Computed values

Calculations on AlMo3 [No. 166] with TPSS yield a near-Fermi-level density of states (DOS, window half-width ≈ 0.2 eV) of 0.819 states/eV per atom and a mean Fermi velocity ⟨vF⟩ of 4.291 10⁵ m/s.

Calculations on TiCoNiSi6 [No. 156] with r²SCAN yield a near-Fermi-level density of states (DOS, window half-width ≈ 0.2 eV) of 0.240 states/eV per atom.

Calculations on Pt (platinum) [No. 225] with PBE yield a near-Fermi-level density of states (DOS, window half-width ≈ 0.2 eV) of 1.882 states/eV per atom, a mean Fermi velocity ⟨vF⟩ of 4.090 10⁵ m/s, a VRH shear modulus G of 51.98 GPa, a VRH-averaged elastic modulus E of 145.7 GPa, an elastic stiffness c11 of 301.7 GPa and an elastic stiffness c12 of 219.4 GPa. In experiments on Pt (Fm-3m), the shear modulus is 62 GPa, the Young's modulus is 168 GPa (293 K), the C11 is 346.7 GPa (fcc, 298 K) and the C12 is 250.7 GPa (fcc, 298 K).

With LDA, we obtain for rock salt titanium carbide a near-Fermi-level density of states (DOS, window half-width ≈ 0.2 eV) of 0.154 states/eV per atom, a mean Fermi velocity ⟨vF⟩ of 5.521 10⁵ m/s, a VRH shear modulus G of 201.9 GPa, a VRH-averaged elastic modulus E of 492.1 GPa, an elastic stiffness c11 of 601.2 GPa and an elastic stiffness c12 of 136.0 GPa. In experiments on it, the shear modulus is 186 GPa (single crystal, 298 K), the Young's modulus is 450 GPa, the C11 is 513 GPa (single crystal, 298 K) and the C12 is 110 GPa (single crystal).